DFT results

When AuO in C2/m is calculated with r²SCAN, the net spin moment is 0.00 μB/atom.

When Rb3GaSe3 in C2/m is calculated with HSE06, the calculated Eg is 3.07 eV.

When Li4SrP2 in R-3m is calculated with r2SCAN+rVV10, the shear modulus of elasticity is 39 GPa and the E is 91 GPa.

We ran r²SCAN on Ba2V2O5 in P4/mmm and found that its ρ_calc is 6.04 g/cm3, its energy above the lowest-energy combination of other phases is 90 meV/atom, its cohesion energy is 5.84 eV/atom and its Fermi-level density of states is 0.45 per eV per atom.

We ran GW (G₀W₀@r2SCAN) on Bi14MoO24 in P1 (start: r²SCAN) and found that its calculated Eg is 4.12 eV.

We ran r2SCAN+rVV10 on TlHoTe4 in P4/nbm and found that its lowest energy change on exchanging the positions of two dissimilar atoms is 1.78 eV.

We ran r2SCAN+rVV10 on perovskite gadolinium scandate and found that its V/N is 12.4 Å³/atom. Measurements on it find a volume of 12.47 Å³/atom (diffraction).

We ran HSE06 on PdZrF6 in R-3 and found that its calculated Eg is 4.36 eV.